Calculated properties

Ta2GaC [R-3m]
functional: PBEsol
volume: 14.2 Å³/atom

K2PbGeBr6 [R3, #146], P = 3 GPa
functional: r²SCAN
remark: without LO-TO splitting
highest zone-center phonon frequency: 179 cm-1

LaSi2Al2 [I4/mmm, #139], constrained to the LaGa2Al2 lattice
functional: PBEsol+SOC
density of states within about 0.2 eV of the Fermi level: 0.548 states/eV per atom

W2AuPd3 [Pmm2, #25], +2.4% axial strain in the [001] direction
functional: r²SCAN
volume: 15.4 Å³/atom

LaGe2 [R-3m]
functional: PBEsol
resistivity from phonons at 300 K (in the basal plane): 29.16 μΩ cm
resistivity from phonons at 300 K (along c): 54.32 μΩ cm
electron-phonon coupling constant λ: 0.400
electrons' mean free path at 300 K: 5.090 nm
measured: LaGe2 (phase not stated): resistivity = 87 μΩ cm (298 K)

SrScInO4 [Cmc2_1, #36]
functional: AK13
remark: doubtful
mean electron effective mass: 1.97 m_e

NaBrF4 [I-4, #82]
functional: LDA
mean electron effective mass: 1.98 m_e

δ-WN [P-6m2], -1% biaxial strain in the (10-10) plane
functional: r²SCAN
remark: without LO-TO splitting
highest zone-center phonon frequency: 499 cm-1

ordered Hf0.5Ti0.5Te2 [P2/m, #10], P = 1.5 GPa
functional: r2SCAN+D3(BJ)
volume: 27.6 Å³/atom

spinel Ge3N4, +3% axial strain in the [111] direction
functional: HSE06
computed smallest direct gap: 3.096 eV

Hf2S2SeTe [P3m1, #156], constrained to the Ti2S2SeTe lattice
functional: rVV10
lowest optical phonon at the zone centre (negative if imaginary): 32.14 cm⁻¹

Ti5Ru [Cmmm, #65]
functional: r²SCAN
remark: without LO-TO splitting
highest zone-center phonon frequency: 263 cm-1

Ag2CuMg [Pmm2, #25]
functional: PBEsol
density of states within about 0.2 eV of the Fermi level: 0.282 states/eV per atom
mean Fermi velocity: 10.40 10⁵ m/s
shear modulus (Hill average): 25.04 GPa
Young's modulus (Hill average): 69.14 GPa
Drude plasma energy (mean over directions): 7.912 eV
resistivity times mean free path, ρλ (mean over directions): 9.199 10⁻¹⁶ Ω m²

BeZnTeSe [Cc, #9]
functional: PBEsol+D3
computed band gap: 2.09 eV

AgInSnTe4 [I-4]
functional: SCAN+rVV10
computed band gap: 0.68 eV

MnIr2 [Cmmm, #65], uniaxial [010] strain of +3.6%, laterally clamped
functional: r²SCAN
lowest optical phonon at the zone centre (negative if imaginary): 92.46 cm⁻¹

GaAl3P2Sb2 [P-4m2, #115], -1% axial strain in the [001] direction
functional: r2SCAN+D4+SOC
volume: 24.2 Å³/atom

Zr3TiTa4Si4 [Amm2, #38]
functional: TM
density of states within about 0.4 eV of the Fermi level: 0.531 states/eV per atom

AlB2P3 [P3m1, #156]
functional: PBE0-1/3
computed smallest direct gap: 3.482 eV

Au10InSn [C2/m, #12]
functional: vdW-DF3-opt2
volume: 18.3 Å³/atom

InGa2BP4 [Pm]
functional: revTPSS
computed band gap: 0.56 eV

Al4PNSb2 [Amm2, #38]
functional: PBEsol
lowest optical phonon at the zone centre (negative if imaginary): 37.83 cm⁻¹

CdGaSbTe [R3m, #160]
functional: PET-OMAD-S (machine-learned potential)
remark: without LO-TO splitting
highest zone-center phonon frequency: 204 cm-1

CsCdCl2Br [P4/mmm]
functional: rev-vdW-DF2
volume: 31.0 Å³/atom

ordered Ta0.5Nb0.5W [C2/m, #12], constrained to the TaW2Mo lattice
functional: PBEsol
electron-phonon coupling constant λ: 0.280
electrons' mean free path at 300 K: 15.62 nm

NaPCO [R-3, #148]
functional: r²SCAN
static dielectric constant: 6.0

BaSrZnGe [R3m, #160]
functional: PET-OMat-S (machine-learned potential)
bulk modulus: 21 GPa

CuAgHgGeS4 [I-4]
functional: HSE06
computed band gap: 1.12 eV

BaAu2In [R-3m, #166]
functional: PBEsol
phonon-limited resistivity at 300 K: 26.5 μΩ cm

Au3Li [P4/mmm, #123]
functional: vdW-DF-cx
volume: 16.1 Å³/atom
measured: Au3Li (Pm-3m): volume = 15.68 Å³/atom (diffraction)

Rb2Li2SeTe [P4mm, #99]
functional: PET-OMAD-S (machine-learned potential)
lowest optical phonon at the zone centre (negative if imaginary): 61.89 cm⁻¹
mean lattice thermal conductivity at 300 K: 1.236 W/(m K)
lattice thermal conductivity across the c axis at 300 K: 1.505 W/(m K)
lattice thermal conductivity along the c axis at 300 K: 0.699 W/(m K)
mean lattice thermal conductivity at 300 K with a single isotope of each element: 1.250 W/(m K)

MoNb2S6 [R-3, #148]
functional: rVV10
density: 4.528 g/cm³
mean distance to the nearest neighbour: 2.478 Å
lattice constant a: 5.819 Å
lattice constant c: 17.79 Å
mean distance from the Nb site to its 6 nearest neighbours: 2.493 Å